Computed values

| compound | space group | case | measured | method | remark | result |
|---|---|---|---|---|---|---|
| HfZrPd4 | Cmmm | - | - | GGA-PBEsol | - | density of states within about 0.4 eV of the Fermi energy 0.554 states/eV per atom; highest Γ-point phonon frequency of the simulation cell 198.3 cm^-1; mixing enthalpy with respect to I4/mmm HfPd2 and I4/mmm ZrPd2 -0.033 meV per atom |
| hexagonal Hf2TiMnAl3 | P6mm | uniaxial [11-20] strain of +1% | - | MACE-MPA-0 (machine-learned potential) | - | lowest optical phonon frequency at Γ (imaginary shown as negative) 99.24 cm^-1 |
| monoclinic ScGa2AlSb4 | C2/m | - | - | MACE-MPA-0 (machine-learned potential) | - | G_H 12.95 GPa; E_Hill 35.48 GPa; Hill-averaged Poisson ratio 0.370; longitudinal acoustic velocity (polycrystalline average) 3.254 km s⁻¹; v_t (polycrystal) 1.478 km s⁻¹; θ_D from the mean sound velocity 170.9 K |
| Na2YBiO4 | P2/m | - | - | HSE | - | calculated lowest direct band-gap energy E_dir 3.385 eV; m_h* (harmonic average over directions) 0.986 mₑ; G_H 47.33 GPa; E_Hill 119.4 GPa; Hill-averaged Poisson ratio 0.261; longitudinal acoustic velocity (polycrystalline average) 4.996 km s⁻¹ |
| trigonal Sn2TiS2Se4 | P-3m1 | - | - | rVV10 | doubtful: the gap is so narrow that the bands may be crossed or inverted | calculated lowest direct band-gap energy E_dir 0.180 eV |
| monoclinic Ti2NbV2Fe | C2/m | - | - | HSE | - | density of states within about 0.4 eV of the Fermi energy 0.559 states/eV per atom; highest Γ-point phonon frequency of the simulation cell 390.0 cm^-1; mixing enthalpy with respect to R-3m Ti2V3Fe and R-3m Ti2Nb3Fe 33.88 meV per atom |
| trigonal SrCaPt2Ga2 | P-3m1 | - | - | GGA-PBEsol | - | lowest optical phonon frequency at Γ (imaginary shown as negative) 59.27 cm^-1 |
| orthorhombic MnAlSn | Pnma | (001) plane strained biaxially by +0.8% | - | PET-OMat-S (machine-learned potential) | - | lowest optical phonon frequency at Γ (imaginary shown as negative) 86.78 cm^-1 |
| tetragonal SrPbBr4 | P4/mmm | - | - | r²SCAN | - | volume per atom 34 A^3/atom |
| tetragonal CoRh2Pt | I-4m2 | using the RuRh2Pt cell parameters | - | GGA-PBEsol | - | density of states within about 0.2 eV of the Fermi energy 1.472 states/eV per atom; Fermi velocity averaged over the Fermi surface 2.934 10⁵ m/s; spin polarization ratio near the Fermi energy -15.52 %; largest atomic spin magnetic moment 1.908 μB |
| FePtNi10 | C2/m | - | - | GGA-PBEsol | - | total magnetic moment per atom 0.8 Bohr magnetons per atom |
| orthorhombic CrIr5 | Cmmm | - | - | HSE | - | calculated band-gap energy 0.0 eV |
| PbClI | P3m1 | - | - | r2SCAN+rVV10 | - | lowest optical phonon frequency at Γ (imaginary shown as negative) 60.84 cm^-1 |
| α′-Ag3In | - | uniaxial [111] strain of +1% | unstrained Ag3In (Pm-3m): volume = 17.79 Å³/atom (diffraction) | LAK | doubtful: the k-mesh, or the interpolation on it, may be too coarse | volume per atom 21 A^3/atom |
| trigonal BiSbSSe2 | P3m1 | - | - | optPBE-vdW | - | formation energy per atom -0.4 eV atom⁻¹ |
| trigonal RbGeO6I | P312 | - | - | HSE | - | formation energy per atom -1.1 eV atom⁻¹ |